[PET-OMAD-S (machine-learned potential)] calcium selenide (Ca₂Se₃) (space group P-1): heat of formation = -1.51 eV atom⁻¹
[rVV10] 1T-SnSe₂: heat of formation = -0.30 eV atom⁻¹; vs measured: formation enthalpy = -120 kJ/mol, or -0.43 eV/atom (298 K, thermochemical tables)
[AM05] barium tin sulfide (BaSnS₃) (space group Cmcm) (remark: doubtful: it includes the strain energy of another functional's geometry): heat of formation = -1.02 eV atom⁻¹
[DFT (PBEsol)] Co-Ga compound Co₃Ga₂ (space group P4/mmm): heat of formation = -0.24 eV atom⁻¹
[DFT (r2SCAN)] MgNi5 (space group Cmmm) (remark: doubtful): heat of formation = -0.01 eV atom⁻¹
[hybrid DFT (HSE06)] Pb₂Cd₃SeTe₄ (space group Immm) (remark: doubtful: it includes the strain energy of another functional's geometry): heat of formation = -0.43 eV atom⁻¹
[SevenNet-l3i5 (machine-learned potential)] Li-Cu compound LiCu₈ (space group I4/mmm): heat of formation = -0.03 eV atom⁻¹
[MACE-MPA-0 (machine-learned potential)] CaOsFeP2 (space group I-4m2): heat of formation = -0.72 eV atom⁻¹